Calculated properties

## Ba2PbWO6 [R-3]
DFT-HSE06 results
volume: 16.1 Å³ per atom

## KCu3Te3 [Pm-3n]
r2SCAN+rVV10 results
volume: 26.7 Å³ per atom

## Cs₂TeO₄ [#62]
r2SCAN+rVV10 results
volume: 22.9 Å³ per atom

## Na₃O [#164]
r2SCAN+rVV10 results
volume: 22.0 Å³ per atom

## lautite (CuAsS) [Pnma]
DFT-r2SCAN results
volume: 19.3 Å³ per atom
lab value: volume = 19.37 Å³/atom (diffraction)

## SnAs [I4mm]
r2SCAN+rVV10 results
volume: 24.6 Å³ per atom

## CsRb₂Ag₃Sb₂ [#160]
DFT-r2SCAN results
volume: 35.5 Å³ per atom

## NaLi₃F₄ [#139]
r2SCAN+U results
volume: 9.2 Å³ per atom